At the r2SCAN meta-GGA level, ThOs₂SiC in Cmcm shows a shear modulus of 93 GPa and a Young's modulus of 245 GPa. At the HSE06 with spin-orbit coupling where it matters, over all directions level, double perovskite Ba₂ScTaO₆ shows a mean electron mass of 0.68 m_e. At the r²SCAN+rVV10 level, CdZrTeO₆ in P312 shows a shear modulus of 47 GPa and a Young's modulus of 126 GPa. When NaCl (Fm-3m) is measured, the volume is 22.43 Å³/atom (diffraction). According to r2SCAN meta-GGA, NaCl in F-43m has a volume of 29.4 Å³/atom. At the r2SCAN meta-GGA level, the (010) surface of ZnAlAsS in Pca21 shows a surface energy of 0.37 J/m2. At the HSE06 hybrid DFT level, La₁₂In₂₀O₄₇Te in P1 shows a volume of 15.2 Å³/atom. At the r²SCAN+rVV10 level, the (10-2) surface of C6O2N4F6 in P21/c shows a surface energy of 0.13 J/m2. At the r2SCAN meta-GGA level, Y₂NiGe in P2₁/m shows an energy of formation of -0.72 eV/atom. At the r2SCAN meta-GGA level, Ca2Co12P7 in P-6 shows a net moment of 0.36 μB/atom. At the r2SCAN meta-GGA level, Sc₅In₂O₂ in Imma shows a shear modulus of 49 GPa and a Young's modulus of 123 GPa. At the r²SCAN+U, with Sm³⁺ and U = 5 eV level, NaSmCoWO6 in P21 (U: 5, valence: 3) shows a position of the highest filled 4f level by r2SCAN+U of -4.5 eV and a position of the lowest empty 4f level by r2SCAN+U of 1.5 eV. At the r2SCAN meta-GGA level, the HfVIr(0 2 1) surface in Cmcm shows a surface energy of 2.70 J/m2. At the fully quasi-harmonic phonons in HSE06 (with r²SCAN's k-mesh correction) level, Be8Sn7SiAs16 in I-4 shows a mean linear thermal expansion at 300 K in the full quasi-harmonic approximation by HSE06 of 5.9 10⁻⁶/K. At the r2SCAN meta-GGA level, langasite-type SNGS shows an energy of formation of -2.89 eV/atom. According to r²SCAN+rVV10, ZnGaON in Pca2₁ has a bulk modulus of 174 GPa. According to r²SCAN+rVV10, α-hafnium molybdate has an exfoliation energy of 31.7 meV/Å². According to HSE06 hybrid DFT, Na4TiO4 in Cmcm has a computed band gap of 4.87 eV. At the r2SCAN meta-GGA level, the Mg₂Pd₅Sn(0 4 1) surface in Pbam shows a work function of 4.47 eV. According to r2SCAN meta-GGA, the dilute limit of Ti doping in Nb₃B₄ in Immm has a heat of solution of Ti of -2.03 eV, a heat of solution of Ti at saturation of 0.07 eV and a change of volume by one atom of Ti of -1.8 Å³. According to r2SCAN meta-GGA, ordered Ba₁.₅Sr₁.₅SbN in P6₃/mmc has a density of 5.15 g/cm³, an energy above competing phases of 13 meV/atom and a cohesive energy of 3.71 eV/atom. At the r²SCAN+rVV10 level, the (10-14) surface of CsPrSe2 in R-3m (remark: 4f levels left out) shows an ionization energy of 4.56 eV. At the HSE06 hybrid DFT level, Gd(SH)S in P2₁/c shows a computed band gap of 3.23 eV. Experimentally, Bi2GeO5 (orthorhombic, Cmc21) has an optical gap of 3.35 eV (powder, nanostructure, from absorption edge near 370 nm, nanosheet microflowers, UV-vis diffuse reflectance). According to DD-r²SCANH with spin-orbit coupling, Bi₂GeO₅ in Cmc2₁ has a computed band gap of 4.15 eV. According to r2SCAN meta-GGA, a neutral B vacancy in Sr2B2O5 in P21/c (B-rich) has a defect formation energy of 8.69 eV.